Computed values

optB88-vdW gives rhombohedral MoS2 (remark: without LO-TO splitting) a top zone-centre optical mode of 448 cm-1. Experimentally, MoS2 (P63/mmc) has a highest zone-centre phonon of 470 cm⁻¹ (300 K, infrared reflectivity).
r²SCAN gives Cs2Tl2Br3Cl3 (space group Fmm2, orthorhombic) (under uniaxial strain of +1.6% in the [010] direction) a distance from chlorine to the furthest atom in its first coordination sphere of 2.973 Å and a mean transverse normal strain of -0.271 %.
r²SCAN predicts that GaAl2BAs4 (space group Cm, monoclinic) has a length of lattice vector a of 14.30 Å, a lattice parameter b of 3.843 Å, a length of lattice vector c of 6.697 Å, a ρ_calc of 4.403 g/cc, a mean distance to the closest neighbouring atom of 2.280 Å and a β angle of the conventional unit cell of 117.1 °.
GGA-PBE gives CoWP (space group Pnma, orthorhombic) (P = 12 GPa) a DOS within ~0.4 eV of EF of 0.614 states/eV per atom.
EAM (force field) predicts that TiCu (space group P-6m2) (-2.4% biaxial strain in the (0001) plane) (remark: doubtful: it relaxed to a cell whose proportions differ from the given one's by over 8%) has a V/N of 14.5 A^3/atom. Measurements on unstrained TiCu (P4/mmm) find a volume of 14.08 Å³/atom (diffraction).
r²SCAN gives rhombohedral LaAlO3 (space group R-3c, rhombohedral) a calculated smallest direct gap of 4.603 eV. As measured, it has a band gap of 5.6 eV (single crystal, optical measurement).
DFT-LDA predicts that FeCoNi (space group I4mm) (+2% biaxial strain in the (100) plane) has a magnetic moment per atom of 1.59 Bohr magnetons per atom. Experimentally, unstrained Fe0.3333Co0.3333Ni0.3333 (alloy, Fm-3m) has a saturation moment per atom of 1.7 μB (5 K, SQUID magnetometry).
GGA-PBE gives ZrMoN2 (space group P-6m2, hexagonal) (under uniaxial strain of -1% in the [1-100] direction) a length of lattice vector a of 2.984 Å, a length of lattice vector c of 5.673 Å, a ρ_calc of 8.120 g/cc, a mean distance to the closest neighbouring atom of 2.189 Å, a shortest N–neighbor distance in the first coordination shell of 2.147 Å and a distance from nitrogen to the furthest atom in its first coordination sphere of 2.572 Å.
SevenNet-l3i5 (machine-learned potential) predicts that tetragonal SrNbO3 has a formation energy of -2.76 eV atom⁻¹.
r²SCAN gives SnSi3O8 (space group R3m, rhombohedral) an average electron effective mass of 0.78 mₑ.
DFT-LDA gives TiHfCN (space group R3m, rhombohedral) (remark: doubtful: it includes the strain energy of another functional's geometry) a formation energy of -1.59 eV atom⁻¹.
GGA-PBE gives Mg2Hf3O8 (space group P6_3mc, hexagonal) an average electron effective mass of 1.55 mₑ.
GGA-PBE predicts that ZrN (space group P6_3/mmc, hexagonal) (shear strain of +2.25% between the [11-20] and [0001] directions) has a calculated band-gap energy of 0.00 eV. In experiments on unstrained ZrN (phase not stated), the band gap is 0 eV (metallic, no gap).
GGA-PBEsol gives RuCrCN (space group P6_3mc, hexagonal) a DOS within ~0.2 eV of EF of 0.670 states/eV per atom.
GGA-PBEsol gives HfRhGe (space group P-62m, hexagonal) a ρ_calc of 12.24 g/cc, a mean distance to the closest neighbouring atom of 2.594 Å, a length of lattice vector a of 6.540 Å, a length of lattice vector c of 3.891 Å and a ⟨dNN⟩ (Hf site, 11-fold coordination) of 2.909 Å. Measurements on it find a = 6.591, c = 3.882 Å (X-ray powder diffraction).
GFN1-xTB (tight binding) gives zinc blende SiSn a total-energy difference E − E_R-3m of 132.1 meV/atom.
GGA-PBEsol predicts that hexagonal diamond Si ((0001) biaxial strain, ε = -1.5%) (remark: without LO-TO splitting) has a top zone-centre optical mode of 517 cm-1. Experimentally, unstrained Si (4-layer polytype, P63/mmc) has a highest zone-centre phonon of 516 cm⁻¹ (powder, Raman at room temperature).
PBE+D3(BJ) gives MoReP2Cl2 (space group Cm, monoclinic) a length of lattice vector a of 12.50 Å, a lattice parameter b of 3.151 Å, a length of lattice vector c of 5.402 Å, a ρ_calc of 6.571 g/cc, a mean distance to the closest neighbouring atom of 2.403 Å and a β angle of the conventional unit cell of 99.66 °.
r2SCAN+rVV10 gives WV3SeTe7 (space group Pm, monoclinic) ((001) biaxial strain, ε = +0.5%) a distance from tellurium to the furthest atom in its first coordination sphere of 2.837 Å and an out-of-plane strain normal to (001) of -0.315 %.
GGA-PBEsol gives CdZnTe2 (space group R3m, rhombohedral) (shear strain of +1.12% between the [1-100] and [11-20] directions) a direction-averaged hole mass mh (harmonic mean) of 0.162 mₑ, an E(ε) − E(0) of 0.239 meV/atom and a shear stress τ of 0.224 GPa.
GW (G0W0 from PBEsol) gives tetragonal perovskite PbTiO3 a calculated smallest direct gap of 4.571 eV.
PW91 predicts that NbCrCN (space group P3m1, trigonal) has a DOS within ~0.2 eV of EF of 0.521 states/eV per atom and a Fermi-surface average of vF of 2.582 10⁵ m/s.
GGA-PBE predicts that LiCoF4 (space group P21/c) (remark: not the ground state) has a largest atomic spin magnetic moment of 2.941 μ_B. In the lab, it shows an ordered moment of 3.62 μB (for Co, 2 K, neutron powder diffraction).
GGA-PBE predicts that GaAlO3 (space group R3c) (-3% uniaxial strain along [0001]) has a length of lattice vector a of 4.971 Å, a length of lattice vector c of 12.95 Å, a ρ_calc of 5.204 g/cc, a mean distance to the closest neighbouring atom of 1.895 Å, a shortest O–neighbor distance in the first coordination shell of 1.887 Å and a distance from oxygen to the furthest atom in its first coordination sphere of 2.112 Å.
GGA-PBEsol predicts that TiNbCN (space group P4/mmm, tetragonal) (in the HfNbCN lattice) has a DOS within ~0.2 eV of EF of 0.424 states/eV per atom and a Fermi-surface average of vF of 6.638 10⁵ m/s.
r2SCAN0 gives CuTaS3 (space group Pnma, orthorhombic) (+2% (001) biaxial strain, out-of-plane dimension fixed) a calculated band-gap energy of 2.12 eV. Experimentally, CuTaS3 (Pnma) has an optical gap of 1.0 eV (roughly, at an unstated temperature, by diffuse reflectance, on a powder).
CHGNet 0.3.0 (machine-learned potential) gives La3FeAl2O9 (space group P4/mmm, tetragonal) (under uniaxial strain of +3% in the [001] direction) an E(ε) − E(0) of 6.257 meV/atom and a uniaxial stress (+ tensile, − compressive) of 5.637 GPa.
PBE0@PBE gives ZnSiN2 (space group R3m, rhombohedral) ((0001) biaxial strain, ε = +1%) a calculated smallest direct gap of 2.648 eV.
PET-OMAD-S (machine-learned potential) predicts that InBP2 (space group R3m, rhombohedral) has an elastic stiffness coefficient c44 of 44.39 GPa, a ν_VRH of 0.285, a Vickers hardness (empirical model) of 6.654 GPa, a polycrystalline longitudinal sound velocity of 5.784 km s⁻¹, a polycrystalline transverse sound velocity of 3.170 km s⁻¹ and an elastic Debye temperature θD of 403.3 K.
GGA-PBE predicts that Cs2SiF6 (space group Fm-3m, cubic) (remark: without LO-TO splitting) has a top zone-centre optical mode of 683 cm-1. When it is measured, the highest zone-centre phonon is 723 cm⁻¹ (powder, infrared absorption in Nujol mull).
r²SCAN predicts that Cd3SeTe2 (space group P3m1, trigonal) has a length of lattice vector a of 4.538 Å, a length of lattice vector c of 22.28 Å, a ρ_calc of 5.614 g/cc, a mean distance to the closest neighbouring atom of 2.748 Å, a shortest Te–neighbor distance in the first coordination shell of 2.811 Å and a distance from tellurium to the furthest atom in its first coordination sphere of 2.846 Å.
MACE-MPA-0 (machine-learned potential) predicts that antifluorite Rb2S (space group Fm-3m, cubic) ((001) biaxial strain, ε = -2%) has a V/N of 38.8 A^3/atom. Experiment gives unstrained Rb2S (Fm-3m) a volume of 37.31 Å³/atom (diffraction).